Simulation summary

GaAlB2N4 (Cm) by MACE-MPA-0 (machine-learned potential) => volume 8.4 Å³/atom
CuMnZr₂F₁₁ (C2/m) by PBE+U => formation energy -3.50 eV/atom
AlBN₂ (Pm), (001) plane strained biaxially by +2.4% by rev-vdW-DF2 => longest distance from B to its first shell of neighbours 1.376 Å, strain normal to the (001) plane -1.382 %
Mn₂FeCo (P4/mmm), +2% [001] uniaxial strain, lateral dimensions fixed by SCAN => density of states at the Fermi level 0.460 states/eV per atom, mean Fermi velocity 3.599 10⁵ m/s, spin polarisation near the Fermi level 68.29 %, largest spin moment on one atom 3.036 μB
PbGeSi2O8 (Pm) by PBE => density 6.441 g/cm³, mean distance to the nearest neighbour 1.861 Å, lattice constant a 4.429 Å, lattice constant b 2.914 Å, lattice constant c 9.270 Å, β of the conventional cell 90.06 °
Na2MnOF4 (Cmc21) by r2SCAN => net magnetic moment 0.38 μB/atom
CoNiAl (F-43m) by PBEsol (remark: without LO-TO splitting) => highest zone-center phonon frequency 327 cm-1
1T-HfSe₂ (P-3m1), (0001) plane strained biaxially by -3% by LDA => computed band gap 0.00 eV; vs experiment: unstrained HfSe2 (1T octahedral layered, P-3m1): band gap = 1.13 eV
RbHg₂BO₃F₂ (R32) by PBE => density 4.851 g/cm³, mean distance to the nearest neighbour 1.928 Å, lattice constant a 5.252 Å, lattice constant c 25.08 Å, mean distance from the Hg site to its 4 nearest neighbours 2.241 Å
tetragonal ZrO₂ by r2SCAN => volume 11.3 Å³/atom; vs experiment: volume = 11.13 Å³/atom (diffraction)
NiCuAl2 (P4/mmm), +3.6% biaxial strain in the (001) plane by r2SCAN => density of states within about 0.2 eV of the Fermi level 0.241 states/eV per atom, mean Fermi velocity 9.371 10⁵ m/s
cubic perovskite CaTiO₃ by PBEsol => mean electron effective mass 0.53 m_e
YInN₂ (P4/mmm) by rSCAN (remark: doubtful) => density of states within about 0.2 eV of the Fermi level 0.009 states/eV per atom
C2SiN4 (Imma) by PBE => density of states within about 0.4 eV of the Fermi level 0.071 states/eV per atom
B₄N₃P (Amm2) by vdW-DF2 => volume 7.8 Å³/atom
Cd2ZnF6 (Immm), at 12 GPa by rev-vdW-DF2 => mean electron effective mass 0.38 m_e
CdHg₂Te₃ (C2) by PBE => computed smallest direct gap 0.868 eV
SnPtS4 (P3m1) by PBE+D3(BJ) => static dielectric constant 15.0
Hf3ZrO8 (Amm2), -1.6% uniaxial strain along [010] by PBE => mean electron effective mass 0.91 m_e
La2MnFeO6 (R-3), -1% uniaxial strain along [0001] by LDA (remark: not the ground state) => net magnetic moment 0.10 μB/atom
rutile VO₂ (P4₂/mnm), ε_[001] = -2.4%, uniaxial by PBEsol => volume 9.6 Å³/atom; vs experiment: unstrained VO2 (P42/mnm): volume = 9.77 Å³/atom (diffraction)
CaO by GW (G0W0 from PBE) => computed smallest direct gap 6.349 eV; vs experiment: smallest direct gap = 6.88 eV (NaCl type, single crystal, 2 K, direct gap at X point)
InGaN2 (P3m1), at 6 GPa by PBE => volume 13.3 Å³/atom
ordered In₀.₇₅Ga₀.₂₅P₀.₅As₀.₅ (Cm), ε_[010] = +0.5%, uniaxial by HSE06@PBE => computed band gap 0.85 eV
NaCl by PBEsol => static dielectric constant 5.8; vs experiment: static permittivity = 6.12 (298 K, at 10 kHz)
1T-VCl2 (P-3m1) by PBE+U (remark: not the ground state) => net magnetic moment 1.00 μB/atom
HfMnPb2Si2 (C2/m) by PBEsol => formation energy 0.19 eV/atom
ordered Cd₀.₈Hg₀.₂Te (Imm2), ε_[100] = +1%, uniaxial by PBEsol (remark: doubtful: the gap is so narrow that the bands may be inverted) => mean electron effective mass 0.03 m_e
Co₃PtSi₄ (R3) by SevenNet-l3i5 (machine-learned potential) (remark: without LO-TO splitting) => highest zone-center phonon frequency 388 cm-1
ordered W₀.₅Mo₀.₅Te₂ (C2/m), +1.5% [010] uniaxial strain, lateral dimensions fixed by rev-vdW-DF2 => computed band gap 0.74 eV
RuFe₂Pt (P4/mmm), (001) plane strained biaxially by -0.5% by PET-OMat-S (machine-learned potential) => volume 13.1 Å³/atom
ordered CdSe₀.₂₅Te₀.₇₅ (P3m1), (0001) plane strained biaxially by +2% by PBE => lowest optical phonon at the zone centre (negative if imaginary) 22.15 cm⁻¹